DFT results

K₂TeSe₃ in Cc, on the lattice of K2TeS3 by r²SCAN -> ε_s 7
ZrSi2 in Cmcm, at 6 GPa by PBEsol -> average volume per atom 16 Å³ per atom [experimental value: ZrSi2 (Cmcm) at ambient pressure: volume = 16.79 Å³/atom (diffraction)]
C15 TaV2 in Fd-3m by r2SCAN+rVV10 -> average volume per atom 15 Å³ per atom [experimental value: volume = 15.29 Å³/atom (diffraction)]
intermetallic AgAu₃Sn in Cm by PBEsol -> ΔH_f -0.1 eV atom⁻¹
intermetallic Mn₂CoIn in F4̄3m by PBEsol (remark: not the ground state; without LO-TO splitting) -> maximum zone-center phonon frequency (no LO-TO splitting) 256 cm^-1
intermetallic CaAgZnAl₂ in Imm2, on the lattice of SrAgZnAl2 by WC -> computed E_g 0.0 eV
Hf₂VS₂Se₄ in P3m1, on the lattice of Hf2ZrS2Se4 by r2SCAN+D3(BJ) -> net magnetization 0.1 μ_B/atom
Ti2FeIr2PdAl2 in P-4m2, -1% biaxial strain in the (001) plane by HSE12s -> computed E_g 0.0 eV
intermetallic HfSn₂ in I4/mmm by HISS -> D(E) averaged from about 0.2 eV below to about 0.2 eV above E_F 0.723 states/eV per atom, Fermi-surface average of v_F 6.347 10⁵ m/s
W5Ru3 in P4/mmm by TASK -> D(E) averaged from about 0.2 eV below to about 0.2 eV above E_F 1.172 states/eV per atom
intermetallic NiIn₂ in Fm3̄m by PBEsol -> maximum zone-centre vibrational frequency of the computational cell 199.1 cm^-1
Nb3MoSi2Ge2 in Pmm2 by r²SCAN (remark: doubtful: it relaxed to a cell whose proportions differ from the given one's by over 8%) -> ΔH_f -0.2 eV atom⁻¹